Hf3WN6 in Ia-3 was studied in r2SCAN, where its average volume per atom equals 12.2 Å^3/atom.

Within HSEsol, NaAg3Sc4S8 in R-3m is found to have an average volume per atom of 18.9 Å^3/atom.

Within r2SCAN, Sc4Zr3O12 (scandium zirconate) in P-1 is found to have an average volume per atom of 11.7 Å^3/atom.

Within HSE06, ScRhTe in F-43m is found to have an average volume per atom of 20.4 Å^3/atom.

Al8Ti3N12 in P31m was studied in PBEsol, where its average volume per atom equals 10.7 Å^3/atom.

Pd2Te3 in R-3m was studied in r2SCAN+rVV10, where its average volume per atom equals 23.6 Å^3/atom.

Within r2SCAN, Ba4Rh6O19 in I23 is found to have an average volume per atom of 14.1 Å^3/atom.

Within r2SCAN, Pd5Ag3Au4 in P-4m2 is found to have an average volume per atom of 16.3 Å^3/atom.

Within r2SCAN, Li4SiSb3 in Im-3m is found to have an average volume per atom of 19.6 Å^3/atom.

Rh7As5Se11 in R3 was studied in r2SCAN, where its average volume per atom equals 18.6 Å^3/atom.

Within revTPSS, W2CuGa4Al in P-4m2 is found to have an average volume per atom of 14.3 Å^3/atom.

As measured, Ba2CuTeO6 (I4/m) has a volume of 13.50 Å³/atom (diffraction). Within r2SCAN+U, Ba2CuTeO6 in C2/m is found to have an average volume per atom of 14.2 Å^3/atom.